* tetragonal KNa₂VO₄ (space group No. 121): DFT-HSE06 calculated band gap 5.55 eV
* HfO2: the (−111) surface of monoclinic HfO2 with 1 N, 1 O and 2 H added, structure 4d0846: PBEsol ΔE vs. initial structure -4.61 eV
* tetragonal ThZnPN (space group No. 129): r²SCAN+rVV10 ρ 8.00 g/cc, E_hull (compound itself excluded from the hull) 27 meV per atom, E_coh 5.44 eV atom⁻¹
* monoclinic CsSiHSe (space group No. 11): DFT-HSE06 calculated band gap 1.45 eV
* orthorhombic SmIrSb (space group No. 62): DFT-r2SCAN ρ 11.72 g/cc, E_hull (compound itself excluded from the hull) -10 meV per atom, N(EF) 0.46 per eV per atom
* monoclinic Cu₂ScAlO₄ (space group No. 12): DFT-HSE06 magnetization M 0.00 Bohr magnetons per atom
* Rh on Rh(100), at 640 K and 3 ML/s: PBE hop and exchange barriers with kinetic Monte Carlo fraction exchanged into the seed 0.0 %
* trigonal KAl₃Ti₂O₉ (space group No. 147): DFT-r2SCAN ρ 3.78 g/cc, E_hull (compound itself excluded from the hull) 93 meV per atom, E_coh 6.23 eV atom⁻¹
* tetragonal ThSi₂PoO₈ (space group No. 119): DFT-r2SCAN heat of formation -2.81 eV atom⁻¹
* NaLiWO4 (space group P4122): DFT-r2SCAN cell volume per atom 12.1 Å^3/atom
* AcB3O6 (space group C2/c): DFT-HSE06 calculated band gap 7.21 eV
* tetragonal PbHfO₃ (space group No. 87): DFT-HSE06 calculated band gap 3.42 eV; vs experiment: PbHfO3 (perovskite, Pbam): band gap 3.4 eV (optical measurement)